First-principles data

With r2SCAN+D4, we obtain for Al5P2AsN2 (I-4m2, tetragonal) a volume per atom of 15.9 Å³ per atom.
With SevenNet-0 (machine-learned potential), we obtain for Mg2CdZnTe4 (P-4m2) (at 6 GPa) a volume per atom of 29.7 Å³ per atom.
With r²SCAN, we obtain for ordered Ge0.5Si0.5O2 (Cc, monoclinic) a volume per atom of 15.4 Å³ per atom.
Calculations on h-ZrRuP (P-62m, hexagonal) with GGA-PBEsol yield a volume per atom of 14.9 Å³ per atom.
With r2SCAN+rVV10, we obtain for RhBiSe (P213, cubic) (pressurized to 10 GPa) a volume per atom of 19.5 Å³ per atom.
With MACE-MPA-0+D3(BJ) (machine-learned potential), we obtain for Cd3ZnHgSe3Te2 (Cm, monoclinic) a volume per atom of 29.9 Å³ per atom.
With GGA-PBEsol, we obtain for Mg2Sc3Ag (P4/mmm) a volume per atom of 21.4 Å³ per atom.
With r2SCAN+D3(BJ)+SOC, we obtain for Heusler HfPd2Sn (Fm-3m) a volume per atom of 17.4 Å³ per atom.
With MACE-MPA-0 (machine-learned potential), we obtain for BeO (Fm-3m, cubic) a volume per atom of 6.1 Å³ per atom. Measurements on BeO (P63mc) find a volume of 6.90 Å³/atom (diffraction).
Calculations on AgGaSe2 (P-4m2) (+2.4% uniaxial strain along [110]) with MS0 yield a volume per atom of 24.9 Å³ per atom. In the lab, unstrained AgGaSe2 (I-42d) shows a volume of 24.42 Å³/atom (diffraction).
Calculations on InGaPSb (R3m, rhombohedral) with HISS yield a volume per atom of 26.8 Å³ per atom.
With GGA-PBEsol, we obtain for SrMg2ZnGa (I4mm, tetragonal) a volume per atom of 23.5 Å³ per atom.
With GGA-PBEsol, we obtain for MoBiAs (Cmc21) a volume per atom of 20.5 Å³ per atom.
With HSE12, we obtain for Cs2HgF5 (P4/mmm, tetragonal) a volume per atom of 24.1 Å³ per atom.
With PET-OMAD-S+D3(BJ) (machine-learned potential), we obtain for Al5N2PAs2 (R3m, rhombohedral) a volume per atom of 16.4 Å³ per atom.
With PET-OMat-S (machine-learned potential), we obtain for TiV2MoO6 (R3) (-2.4% biaxial strain in the (11-20) plane) a volume per atom of 11.0 Å³ per atom.
Calculations on ordered MoS1.75Se0.25 (Cm, monoclinic) with r2SCAN+D3(BJ) yield a volume per atom of 18.2 Å³ per atom.
With HISS, we obtain for L10 InMg a volume per atom of 22.9 Å³ per atom. When it is measured, the volume is 23.03 Å³/atom (diffraction).
With vdW-DF-C09, we obtain for SO2 (P21) (at 6 GPa) a volume per atom of 12.3 Å³ per atom. Measurements on SO2 (Aea2) at ambient pressure find a volume of 18.45 Å³/atom (143 K, diffraction).
With r²SCAN, we obtain for PbCd3S2Te2 (P3m1, trigonal) a volume per atom of 32.1 Å³ per atom.
Calculations on Ru3Zn (P4/mmm, tetragonal) with HSE yield a volume per atom of 13.4 Å³ per atom.
With r²SCAN, we obtain for Ta5Fe (P4/mmm, tetragonal) ((100) biaxial strain, ε = +1.2%) a volume per atom of 17.0 Å³ per atom.
Calculations on Cd5SSe3Te (R3m, rhombohedral) (uniaxially strained by +1.2% along [11-20]) with LDA yield a volume per atom of 27.3 Å³ per atom.
With r²SCAN, we obtain for W2Re (Cmmm, orthorhombic) a volume per atom of 15.5 Å³ per atom.